First-principles data

| Compound | Space group | Case | Functional | Volume [Å³/atom] | lab value |
|---|---|---|---|---|---|
| tetragonal Rb5AuI4 | I4/mmm, no. 139 | - | r2SCAN+rVV10 | 47 | - |
| orthorhombic Sc4Te3 | Cmmm, no. 65 | - | r2SCAN | 26 | - |
| tetragonal DyPaO4 | I4_1/amd, no. 141 | - | r2SCAN | 13 | - |
| orthorhombic KGe2N3 | Cmc2_1, no. 36 | - | r2SCAN | 13 | - |
| orthorhombic Ac2Hg2Sn3 | Cmmm, no. 65 | - | r2SCAN | 30 | - |
| monoclinic BaSiO3 | P2_1/c, no. 14 | - | r2SCAN | 15 | - |
| monoclinic La2Bi4O9 | C2, no. 5 | - | HSE06 | 17 | - |
| triclinic Tl3SiTe3 | P-1, no. 2 | - | r2SCAN+rVV10 | 33 | - |
| trigonal Y3Zr2N4 | P-3m1, no. 164 | - | rev-vdW-DF2 | 15 | - |
| cubic TiGe | P2_13, no. 198 | treated as non-magnetic | r2SCAN | 16 | - |
| monoclinic Li4PbMnO6 | C2, no. 5 | - | r2SCAN+U | 10 | - |
| rhombohedral Cu3ScS3 | R-3, no. 148 | - | HSE06 | 17 | - |
| SrAs2O6 | P63/mcm | - | r2SCAN | 12 | - |
| CrO(PO4) | P4/n | - | r2SCAN+rVV10 | 11 | - |
| rhombohedral Ti2Co3Sn2 | R3m, no. 160 | - | r2SCAN | 15 | - |
| hexagonal CaSc4Ge3O13 | P6_3, no. 173 | - | r2SCAN | 12 | - |
| monoclinic SrSeO3 | P2_1/m, no. 11 | - | rev-vdW-DF2 | 15 | volume 15.29 Å³/atom (295 K, diffraction) |
| KNaLaTaO5 | P4/nmm | - | r2SCAN+rVV10 | 15 | - |
| tetragonal Fe5GaAl2 | P4/mmm, no. 123 | - | r2SCAN | 12 | - |
| tetragonal ZnSiAs2 | P-4m2, no. 115 | - | r2SCAN+rVV10 | 21 | - |
| TmCo2Ga3 | Cmcm | - | r2SCAN | 15 | - |
| orthorhombic Nd2Co3Al9 | Cmcm, no. 63 | - | PBEsol | 16 | - |
| monoclinic Ta4C3 | C2/m, no. 12 | - | r2SCAN | 12 | - |
| Co3Ni13 | Im-3m | - | r2SCAN+rVV10 | 10 | - |